First-principles data

Compound, Symmetry, System, Theory, Result, expt.
Cs2RbSe8Ta, "I-42m, #121", -, DFT-LDA, atomic volume 30.2 Å³/atom, -
B20 NiSi, -, -, PET-MAD-S 1.6 (machine-learned potential), isotropic aggregate VP 5.385 km s⁻¹; transverse sound velocity vt of the polycrystalline aggregate 1.648 km s⁻¹; Debye temperature from elastic constants 250.0 K, "NiSi (Pnma): Debye temperature 497 K (single crystal, calorimetric, T^3 term of the low-temperature specific heat)"
MoNbS3Se, -, ultrathin sheet, GFN1-xTB (tight binding), average DOS within approximately ±0.2 eV of the Fermi level 0.818 states/eV per atom, -
O2Si, "P6222, #180", +1% (10-10) biaxial strain, r2SCAN meta-GGA, cell parameter along the c axis 5.600 Å; ρ 2.410 g/cm^3; ⟨dNN⟩ 1.612 Å; min. Si–1NN distance 1.611 Å; distance from Si to its farthest first-shell neighbor 1.615 Å; (10-10) out-of-plane strain -1.037 %, "unstrained O2Si (β-quartz, P6222): a = 4.999, c = 5.459 Å, density 2.533 g/cm³"